DFT results

half-Heusler HfPdSn in F-43m
functional: DFT-r2SCAN
K0: 135 GPa

SnHf7O16 in P2, monoclinic
functional: DFT-r2SCAN
K0: 191 GPa

In2Ge2S5 in P-3m1
functional: r2SCAN+rVV10
K0: 46 GPa

MoO3 in P213
functional: DFT-r2SCAN
K0: 26 GPa

HfMgO3 in R3c, rhombohedral
functional: DFT-r2SCAN
K0: 172 GPa

Ag2O in Ibam, orthorhombic
functional: DFT-r2SCAN
K0: 83 GPa

CdV2O4(OH)2 in Pnma
functional: r2SCAN+U
K0: 86 GPa

NaCl-type LaTe
functional: DFT-r2SCAN
K0: 58 GPa
expt.: bulk modulus 60.6 GPa

ZnMnSb in P21/m, monoclinic
functional: DFT-r2SCAN
K0: 59 GPa

V3Al3O8 in R3m, rhombohedral
functional: DFT-r2SCAN
K0: 218 GPa

Ti2HfN3 in I4/mmm, tetragonal
functional: DFT-r2SCAN
K0: 278 GPa

SnZnCa2 in Fm-3m, cubic
functional: DFT-r2SCAN
K0: 39 GPa

doubly ordered perovskite WMgLaNaO6 in P21, monoclinic
functional: r2SCAN+U
K0: 136 GPa

Au3CaSi in P4/nmm, tetragonal
functional: DFT-r2SCAN
K0: 94 GPa

TiFe2BiLa2Ca2RbO12 in P-1, triclinic
functional: DFT-r2SCAN
K0: 69 GPa

Nd3MnSi5 in P-62m
functional: DFT-r2SCAN
K0: 93 GPa

LiFeIr3Al in P-6
functional: DFT-r2SCAN
K0: 207 GPa

WIr in Pnma
functional: DFT-r2SCAN
K0: 357 GPa

Ac6AsS5 in P63/mmc, hexagonal
functional: DFT-r2SCAN
K0: 74 GPa

PdAu7 in I4/mmm
functional: DFT-r2SCAN
K0: 158 GPa

Ir3BaO6 in C2/m, monoclinic
functional: DFT-r2SCAN
K0: 106 GPa

Sr4Ba3Ge13 in P21/m, monoclinic
functional: DFT-r2SCAN
K0: 44 GPa

V13In2 in P4/mmm
functional: DFT-r2SCAN
K0: 113 GPa

HfGeSi in Cmcm, orthorhombic
functional: DFT-r2SCAN
K0: 129 GPa

ZrSiBi in P4/nmm, tetragonal
functional: r2SCAN+rVV10
K0: 105 GPa

CrVO4-type TiSiO4
functional: DFT-r2SCAN
K0: 126 GPa

IrInTeS3 in P3m1, trigonal
functional: r2SCAN+rVV10
K0: 53 GPa

Al7ZnRu5 in I4mm, tetragonal
functional: DFT-PBEsol
K0: 183 GPa

HgCaTe2 in C2/m, monoclinic
functional: r2SCAN+rVV10
K0: 23 GPa

Al7InMn3SrTe16 in P1, triclinic
functional: DFT-r2SCAN
K0: 29 GPa

Fe8LaCa3As8 in C2/m, monoclinic
functional: DFT-r2SCAN
K0: 68 GPa

CrTi2N3 in P4/nmm
functional: DFT-r2SCAN
K0: 284 GPa